Calculated properties

Ta4ZrN5 (P-6m2) / r2SCAN / crystal density 13.27 g/cc / avg. NN distance r$_{NN}$ 2.226 Å / unit-cell parameter a 2.970 Å / lattice parameter c 14.50 Å / mean Zr-site bond distance (CN = 6) 2.316 Å
tetragonal Cu$_{3}$Co$_{3}$OsNb (P-4m2) / PBEsol / crystal density 11.25 g/cc / avg. NN distance r$_{NN}$ 2.553 Å / unit-cell parameter a 3.625 Å / lattice parameter c 7.305 Å / mean Os-site bond distance (CN = 12) 2.556 Å
TaWS2Se2 (Pm) / PBE+D3(BJ) / crystal density 8.376 g/cc / avg. NN distance r$_{NN}$ 2.477 Å / unit-cell parameter a 5.691 Å / unit cell dimension b 3.286 Å / lattice parameter c 12.44 Å / β (conventional cell) 90.01 °
wurtzite InSb (P6$_{3}$mc) / PBEsol / crystal density 5.673 g/cc / avg. NN distance r$_{NN}$ 2.820 Å / unit-cell parameter a 4.597 Å / lattice parameter c 7.566 Å / mean Sb-site bond distance (CN = 4) 2.823 Å; vs expt.: InSb (P63mc): a = 4.571, c = 7.522 Å (nanostructure, X-ray diffraction); InSb (zincblende, F-43m): density 5780 kg/m³ (298 K)
cubic GaCoW$_{2}$ (Fm-3m) / PBE / crystal density 14.40 g/cc / avg. NN distance r$_{NN}$ 2.649 Å / unit-cell parameter a 6.117 Å / mean W-site bond distance (CN = 8) 2.649 Å
CaSO4 (F-43m) / PBE / crystal density 1.456 g/cc / avg. NN distance r$_{NN}$ 1.608 Å / unit-cell parameter a 8.532 Å / mean Ca-site bond distance (CN = 4) 2.207 Å; vs expt.: CaSO4 (CaSO4 II (anhydrite), Cmcm): density 2.96 g/cm³
CsKF2 (P4/mmm) / PBEsol / crystal density 3.751 g/cc / avg. NN distance r$_{NN}$ 2.847 Å / unit-cell parameter a 4.041 Å / lattice parameter c 5.693 Å / mean K-site bond distance (CN = 6) 2.854 Å
cubic PbMgK$_{2}$O$_{4}$ (F-43m) / PBE / crystal density 3.281 g/cc / avg. NN distance r$_{NN}$ 2.391 Å / unit-cell parameter a 9.112 Å / mean Pb-site bond distance (CN = 4) 2.039 Å
monoclinic BaPTe$_{3}$ (P2$_{1}$/c) / PBEsol / crystal density 5.478 g/cc / avg. NN distance r$_{NN}$ 2.634 Å / unit-cell parameter a 7.805 Å / unit cell dimension b 8.188 Å / lattice parameter c 12.78 Å / β (conventional cell) 125.1 °
Pb3Si7 (R3m) / r2SCAN / crystal density 5.315 g/cc / avg. NN distance r$_{NN}$ 2.476 Å / unit-cell parameter a 4.156 Å / lattice parameter c 51.27 Å / mean Pb-site bond distance (CN = 4) 2.621 Å
trigonal MgGeNBi (P3m1) / PBEsol / crystal density 6.183 g/cc / avg. NN distance r$_{NN}$ 2.151 Å / unit-cell parameter a 3.810 Å / lattice parameter c 6.835 Å / mean Bi-site bond distance (CN = 3) 2.687 Å
HfSiO4 (Cmmm) / PBE / crystal density 7.232 g/cc / avg. NN distance r$_{NN}$ 1.862 Å / unit-cell parameter a 6.371 Å / unit cell dimension b 6.563 Å / lattice parameter c 2.971 Å / mean Si-site bond distance (CN = 6) 1.855 Å; vs expt.: HfSiO4 (hafnon, zircon type, I41/amd): density 7 g/cm³
tetragonal Bi$_{2}$SnSe$_{4}$ (I-4m2) / r2SCAN / crystal density 6.899 g/cc / avg. NN distance r$_{NN}$ 2.930 Å / unit-cell parameter a 5.914 Å / lattice parameter c 11.73 Å / mean Bi-site bond distance (CN = 6) 2.947 Å
trigonal Al$_{2}$GaP$_{3}$ (P3m1) / PBEsol / crystal density 2.946 g/cc / avg. NN distance r$_{NN}$ 2.363 Å / unit-cell parameter a 3.862 Å / lattice parameter c 9.455 Å / mean P-site bond distance (CN = 4) 2.364 Å
Al3P2As (Imm2) / PBE / crystal density 2.777 g/cc / avg. NN distance r$_{NN}$ 2.398 Å / unit-cell parameter a 3.947 Å / unit cell dimension b 11.84 Å / lattice parameter c 5.576 Å / mean Al-site bond distance (CN = 4) 2.416 Å
trigonal W$_{3}$Hf$_{3}$CN$_{5}$ (P3m1) / PBE / crystal density 14.65 g/cc / avg. NN distance r$_{NN}$ 2.196 Å / unit-cell parameter a 3.145 Å / lattice parameter c 15.47 Å / mean W-site bond distance (CN = 6) 2.210 Å
tetragonal HfPbO$_{2}$S (P4/mmm) / PBEsol / crystal density 8.678 g/cc / avg. NN distance r$_{NN}$ 2.322 Å / unit-cell parameter a 4.104 Å / lattice parameter c 5.110 Å / mean Pb-site bond distance (CN = 12) 3.152 Å
tetragonal MoTaC$_{2}$ (P4/mmm) / PBEsol / crystal density 11.84 g/cc / avg. NN distance r$_{NN}$ 2.188 Å / unit-cell parameter a 3.095 Å / lattice parameter c 4.404 Å / mean Mo-site bond distance (CN = 6) 2.193 Å
orthorhombic Mg$_{2}$HgSSe$_{2}$ (Imm2) / PBE / crystal density 4.535 g/cc / avg. NN distance r$_{NN}$ 2.558 Å / unit-cell parameter a 4.247 Å / unit cell dimension b 4.259 Å / lattice parameter c 17.78 Å / mean Mg-site bond distance (CN = 4) 2.565 Å
tetragonal RuZrBa$_{2}$O$_{6}$ (P4/mmm) / PBE / crystal density 6.597 g/cc / avg. NN distance r$_{NN}$ 2.212 Å / unit-cell parameter a 4.143 Å / lattice parameter c 8.257 Å / mean Zr-site bond distance (CN = 6) 2.088 Å
orthorhombic Zr$_{2}$SnSrO$_{6}$ (Pmm2) / PBE / crystal density 5.434 g/cc / avg. NN distance r$_{NN}$ 2.138 Å / unit-cell parameter a 4.116 Å / unit cell dimension b 8.314 Å / lattice parameter c 4.329 Å / mean Sn-site bond distance (CN = 4) 2.371 Å
rhombohedral AlGa$_{2}$InSb$_{4}$ (R3m) / r2SCAN / crystal density 5.217 g/cc / avg. NN distance r$_{NN}$ 2.686 Å / unit-cell parameter a 4.419 Å / lattice parameter c 86.77 Å / mean Sb-site bond distance (CN = 4) 2.709 Å
HgMg7Te8 (Pm) / r2SCAN / crystal density 4.257 g/cc / avg. NN distance r$_{NN}$ 2.798 Å / unit-cell parameter a 7.921 Å / unit cell dimension b 4.586 Å / lattice parameter c 15.18 Å / β (conventional cell) 100.1 °
As2Sb2S3Te3 (C2/m) / PBE+D3(BJ) / crystal density 5.676 g/cc / avg. NN distance r$_{NN}$ 2.653 Å / unit-cell parameter a 18.63 Å / unit cell dimension b 3.981 Å / lattice parameter c 6.931 Å / β (conventional cell) 96.88 °